At the r²SCANh level, PbTiO3 (R3m) shows a volume of 12.4 Å³/atom. Measurements on PbTiO3 (P4mm) find a volume of 12.68 Å³/atom (298 K, diffraction).

According to HSE06, AlTa3O6 (P6322, #182) has a calculated least direct gap of 2.65 eV.

At the r²SCAN+rVV10 level, aluminium nitride (AlN) shows a density of 3.28 g/cm³, an energy above competing phases of -1654 meV/atom and a cohesive energy of 5.95 eV/atom. As measured, it has a density of 3.2 g/cm³ (theoretical density) and a cohesive energy of 267.8 kcal/mol.

According to r²SCAN with the gap of HSE06, with independent particles, Sc2Au2SnSi (R3m, #160) has a film's extinction coefficient k at 365 nm of 2.86 and a film's refractive index n at 365 nm of 3.08.

At the r²SCAN+rVV10 level, Cs3VTe4 (Pnma, #62) shows a volume of 44.0 Å³/atom.

At the r2SCAN level, Li4Mg2GaAl (R3m, #160) shows a net magnetic moment of 0.00 μB/atom.

At the r²SCAN+rVV10 level, Ag2Au2SiSe4 (I222) shows a volume of 23.4 Å³/atom.

At the r2SCAN level, Ca2Pd2Pt2P3 (I-4m2) shows a net magnetic moment of 0.00 μB/atom.